CaFe2Si2 (I4/mmm, No. 139), under uniaxial strain of -3% in the [001] direction, other dimensions fixed | DFT-LDA | net magnetic moment: 0.00 μB per atom
Ni6CuGe (P-6m2, No. 187), ε_[1-100] = +1%, uniaxial | DFT (PBEsol) | net magnetic moment: 0.19 μB per atom
WCu7 (Fm-3m, No. 225), keeping the WCo7 lattice | HSE06 hybrid DFT | net magnetic moment: 0.35 μB per atom
H4NiO2I2 (Pmna, No. 53), P = 2.5 GPa | LDA+U | net magnetic moment: 0.22 μB per atom
rutile VO2 (P42/mnm) | DFT (PBEsol) | net magnetic moment: 0.33 μB per atom
MoIr3Mn2 (C2/m, No. 12) | DFT (PBEsol) (remark: not the ground state) | net magnetic moment: 0.42 μB per atom
SrCrS2 (P4/nmm) | DFT (PBEsol) | net magnetic moment: 0.96 μB per atom
ReNiSn (P-43m), at 20 GPa | SCAN | net magnetic moment: 0.14 μB per atom
Pt3Ni3Mg2 (Pmmm), on the lattice of Pt3Ni3Zn2 | DFT (PBEsol) | net magnetic moment: 0.21 μB per atom
CuSnGeO5 (C2/c) | r2SCAN meta-GGA | net magnetic moment: 0.12 μB per atom
FeMnSb2O8 (Cmmm, No. 65) | DFT (PBEsol) | net magnetic moment: 0.64 μB per atom
Fe3Co4Pd (Pm), +0.75% biaxial strain in the (001) plane | DFT (PBEsol) | net magnetic moment: 1.87 μB per atom
URhIn (P-62m, No. 189) | HSE06 hybrid DFT | net magnetic moment: 0.80 μB per atom
MnP (Pnma) | DFT-LDA | net magnetic moment: 0.50 μB per atom [observed: net moment = 0.645 μB/atom (roughly, in the ferromagnetic phase, which becomes helical below 50 K)]
Ba2IrInO6 (C2/m, No. 12) | vdW-DF-C09 | net magnetic moment: 0.20 μB per atom
FePt4Zn (P4/mmm, No. 123) | r2SCAN meta-GGA | net magnetic moment: 0.67 μB per atom
HfCo4Zn2Ge (P4/mmm, No. 123), keeping the HfRu4Zn2Ge lattice | PBEsol+SOC | net magnetic moment: 0.04 μB per atom
FeAlSn (I4mm), +2.25% biaxial strain in the (001) plane | LAK | net magnetic moment: 0.71 μB per atom
Fe3Zn (Fm-3m) | DFT-LDA | net magnetic moment: 1.63 μB per atom
MnAg3 (I4/mmm, No. 139), keeping the MnPd3 lattice | r2SCAN meta-GGA | net magnetic moment: 1.10 μB per atom
YCr4C4 (I4/m, No. 87) | PBEsol+SOC (remark: doubtful) | net magnetic moment: 0.04 μB per atom
Gd4PdO7 (C2/m, No. 12) | optPBE-vdW | net magnetic moment: 2.33 μB per atom
TbPtSb (F-43m) | r2SCAN meta-GGA | net magnetic moment: 2.00 μB per atom
UGeSe (I4/mmm, No. 139), ε_[001] = +1%, uniaxial | HISS | net magnetic moment: 0.81 μB per atom